formula & space group & case & method & remark & result & experiment \\
\hline
Si2 Ti1 Zr1 & Pmc21, No. 26 & (010)-oriented surface, 15.4 Å slab & DFT (LDA) & - & electron work function 3.66 eV & - \\
Nb2 O8 Sn1 V1 & Imm2, No. 44 & - & LAK & - & net magnetic moment μ 0.24 Bohr magnetons per atom & - \\
CuAl2-type Zr2Rh & - & - & DFT-r2SCAN & - & unit-cell parameter a 6.493 Å; c-axis length 5.657 Å; volumetric mass density 7.947 g/cm^3; average nearest-neighbor distance 2.802 Å; shortest interatomic distance 2.802 Å & a = 6.496, c = 5.605 Å \\
zinc-blende SnGe & - & (110)-oriented surface, H-capped slab of thickness 6.5 Å & DFT-PBEsol & - & γ (relative to bulk and molecular H2) 0.427 J/m^2 & - \\
As1 In2 P1 & R-3m, No. 166 & (11-20)-oriented surface, 7.8 Å slab & DFT-PBEsol & - & surface formation energy 0.65 J/m^2 & - \\
MgZn3O4 & Amm2 & - & DFT (LDA) & - & computed largest energy gap near the Fermi level 1.208 eV; computed energy gap between occupied and unoccupied states 1.208 eV & Mg0.25Zn0.75O (alloy, wurtzite, P63mc): band gap = 3.8 eV (film, 300 K, optical absorption) \\
B2 HfRu & Pm-3m & (110) surface, 9.1 Å film & DFT (LDA) & doubtful: it includes the strain energy of another functional's geometry & surface formation energy 2.63 J/m^2 & - \\
rhombohedral BaTiO3 & R3m & neutral Ti vacancy, 35-atom cell, from the pure elements & DFT-PBEsol & - & E_form 14.43 eV & - \\
Al1 N2 Ti6 Tl1 & Fm-3m, No. 225 & neutral Tl monovacancy (V_{Tl}), 40 atoms/cell & DFT (LDA) & doubtful: the average over energy may be far from the value at the Fermi level itself, and can even change the other way & density of states within about 0.4 eV of the Fermi energy 0.946 states/eV per atom & - \\
Se4 Ti3 & P63/m, No. 176 & (0001)-oriented surface, 3.6 Å slab & DFT-PBE & - & electron work function 4.65 eV & - \\
wurtzite AlN & P63mc & (10-10) surface, 13.5 Å film & LAK & - & computed minimum vertical band gap 3.276 eV & bulk AlN (2H, P63mc): band gap = 6.2 eV (direct) \\
SiO2 (silicon(IV) oxide) & I41/amd, No. 141 & (100)-oriented surface, 5.3 Å slab & r2SCAN+rVV10 & - & electron affinity (EA) 2.31 eV & SiO2 (amorphous): electron affinity = 0.9 eV (300 K, approximate) \\
As1 Fe2 Li2 P1 & Cmm2, No. 35 & +1% biaxial strain in the (110) plane & DFT (LDA) & - & density of states within about 0.4 eV of the Fermi energy 0.537 states/eV per atom & - \\
CdZnSSe & R3m & - & PET-OMAD-S+D3(BJ) (machine-learned potential) & - & atomic volume 22.8 Å3/atom & - \\
In1 La2 Ni2 & P4/mbm, No. 127 & - & DFT-PBEsol & - & density of states within about 0.2 eV of the Fermi energy 0.657 states/eV per atom & - \\
Ag2 In5 & - & (001)-oriented film, ~7 Å thick ({210} of the parent cubic lattice) & DFT-r2SCAN & - & electron work function 4.28 eV & - \\
Sb2SSeTe & R3m & - & MACE-MPA-0+D3(BJ) (machine-learned potential) & - & ΔE_f -0.27 eV atom⁻¹ & - \\
Sc3InGa2N6 & R3 & - & DFT-PBE & - & atomic volume 13.8 Å3/atom & - \\
Cu & Fm-3m & - & DFT-PBE & doubtful: the k-mesh, or the interpolation on it, may be too coarse & unit-cell parameter a 3.643 Å & a = 3.61 Å (cubic) \\
Ni2SbTe2 & P63/mmc & - & DFT-PBE & - & density of states within about 0.4 eV of the Fermi energy 0.532 states/eV per atom & - \\
In1 N4 Sc3 & Pmmm, No. 47 & Cd atom occupying an In lattice site (Cd_{In}), substituted fraction x = 1/4 & DFT-PBEsol & doubtful & net μ_spin per cell 0.223 μ_B; largest atomic spin magnetic moment 0.037 μ_B & - \\
InS (indium(II) sulfide) & P-6m2, No. 187 & isolated sheet, 3 monolayers & PBE+D3(BJ) & - & ionization potential 5.97 eV & - \\
rock-salt ZnO & Fm-3m & (110) surface, 9.1 Å film & DFT-PBE & doubtful: so small a gap may close between the k-points & computed band gap 0.04 eV & bulk ZnO (wurtzite, P63mc): band gap = 3.37 eV (bulk) \\
Be1 O2 Zn1 & Pmn21, No. 31 & - & DFT-PBEsol & - & atomic volume 9.1 Å3/atom & - \\